We ran DFT (PBEsol) on SnSi$_{5}$ in P$\bar{3}$m1 (cell parameters taken from GeSi$_{5}$) and found that its lowest optical phonon at the zone centre (negative if imaginary) is 35.68 cm⁻¹.

We ran PET-OMat-S (machine-learned potential) on GeSiO$_{4}$ in Cmmm (biaxial ε$_{∥}$ = -1%, (001) plane) and found that its lowest optical phonon at the zone centre (negative if imaginary) is 161.6 cm⁻¹.

We ran DFT (PBEsol) on Cr$_{3}$Ga in Pm$\bar{3}$n and found that its lowest optical phonon at the zone centre (negative if imaginary) is 146.3 cm⁻¹.

We ran MACE-MPA-0 (machine-learned potential) on GeSi2S6 in C222 and found that its lowest optical phonon at the zone centre (negative if imaginary) is -73.67 cm⁻¹.

When GeSi$_{3}$ in R3m is calculated with PET-OMat-S (machine-learned potential), the lowest optical phonon at the zone centre (negative if imaginary) is 95.04 cm⁻¹.

We ran DFT (PBEsol) on lanthana in P6/mmm (biaxial ε$_{∥}$ = +2%, (0001) plane) and found that its lowest optical phonon at the zone centre (negative if imaginary) is 64.40 cm⁻¹, its mean electronic relative permittivity is 3.693 and its long-wavelength refractive index (mean over directions) is 1.922. When unstrained La2O3 (P-3m1) is measured, the electronic permittivity is 4 (from refractive index squared) and the refractive index is 2.03 (at 589 nm, only one index listed).

When LiBaLuTeO$_{6}$ in F$\bar{4}$3m is calculated with DFT (r2SCAN), the lowest optical phonon at the zone centre (negative if imaginary) is -279.7 cm⁻¹.

When MgHgSeTe in R3m is calculated with DFT (r2SCAN), the lowest optical phonon at the zone centre (negative if imaginary) is 32.11 cm⁻¹.

When SnSiO$_{4}$ in Cmmm is calculated with PET-OMat-S (machine-learned potential), the lowest optical phonon at the zone centre (negative if imaginary) is 113.4 cm⁻¹.

When cubic perovskite potassium magnesium fluoride in Pm$\bar{3}$m (biaxial ε$_{∥}$ = -0.5%, (110) plane) is calculated with RPBE, the lowest optical phonon at the zone centre (negative if imaginary) is 130.8 cm⁻¹.

When BaSnHf$_{2}$O$_{6}$ in I$\bar{4}$2m is calculated with SevenNet-0 (machine-learned potential), the lowest optical phonon at the zone centre (negative if imaginary) is -121.6 cm⁻¹.

When Ga$_{3}$AlP$_{3}$Sb in Amm2 is calculated with DFT (LDA), the lowest optical phonon at the zone centre (negative if imaginary) is 53.69 cm⁻¹.

We ran DFT (r2SCAN) on HfPtSi in F$\bar{4}$3m and found that its lowest optical phonon at the zone centre (negative if imaginary) is 183.5 cm⁻¹.

When θ-tantalum nitride is calculated with vdW-DF-cx, the lowest optical phonon at the zone centre (negative if imaginary) is 531.9 cm⁻¹.

When tungsten carbide in P6$_{3}$mc is calculated with PET-OMat-S (machine-learned potential), the lowest optical phonon at the zone centre (negative if imaginary) is 17.67 cm⁻¹.

We ran DFT (PBEsol) on Si3GeSn2 in I-4m2 and found that its lowest optical phonon at the zone centre (negative if imaginary) is 60.87 cm⁻¹.

We ran DFT (PBEsol) on Pb$_{3}$S$_{2}$Se in I4/mmm (biaxial ε$_{∥}$ = -0.5%, (001) plane) and found that its lowest optical phonon at the zone centre (negative if imaginary) is 30.47 cm⁻¹.

We ran DFT (PBE) on CuPt-ordered InGaSb$_{2}$ (biaxial ε$_{∥}$ = -2.4%, (0001) plane) and found that its lowest optical phonon at the zone centre (negative if imaginary) is 33.21 cm⁻¹.

We ran DFT (PBEsol) on Zn$_{5}$S$_{2}$Se$_{2}$Te in I$\bar{4}$m2 (+3% [001] uniaxial strain, lateral dimensions fixed) and found that its lowest optical phonon at the zone centre (negative if imaginary) is 46.82 cm⁻¹.

When AlBAs$_{2}$ in R3m (cell parameters taken from AlBP$_{2}$) is calculated with MACE-MPA-0 (machine-learned potential), the lowest optical phonon at the zone centre (negative if imaginary) is 77.25 cm⁻¹.

We ran DFT (PBEsol) on PZT 50/50 in P4/mmm and found that its lowest optical phonon at the zone centre (negative if imaginary) is -252.4 cm⁻¹, its mean electronic relative permittivity is 7.689, its long-wavelength refractive index (mean over directions) is 2.773 and its birefringence (extraordinary less ordinary index) is -0.004. Experiment gives PbZr0.5Ti0.5O3 (alloy, P4mm) a refractive index of 2.54 (film, ellipsometry at 633 nm). Experiment gives PbZr0.5Ti0.5O3 (perovskite, P4mm) an electronic permittivity of 5.64 (film, spectroscopic ellipsometry).

When In$_{2}$BAs$_{3}$ in Imm2 is calculated with DFT (PBEsol), the lowest optical phonon at the zone centre (negative if imaginary) is 45.83 cm⁻¹.

When L10 PtZn in P4/mmm (+1% biaxial strain in the (001) plane, other dimensions held) is calculated with SevenNet-l3i5 (machine-learned potential), the lowest optical phonon at the zone centre (negative if imaginary) is 126.9 cm⁻¹.

When PTO in R3m (cell parameters taken from BaTiO$_{3}$) is calculated with DFT (PBEsol), the lowest optical phonon at the zone centre (negative if imaginary) is 51.72 cm⁻¹, the mean electronic relative permittivity is 7.318, the long-wavelength refractive index (mean over directions) is 2.705 and the birefringence (extraordinary less ordinary index) is -0.216. Experiment gives unstrained PbTiO3 (P4mm) an electronic permittivity of 7 (300 K). Experiment gives unstrained PbTiO3 (tetragonal, P4mm) a refractive index of 2.75 (at 589 nm).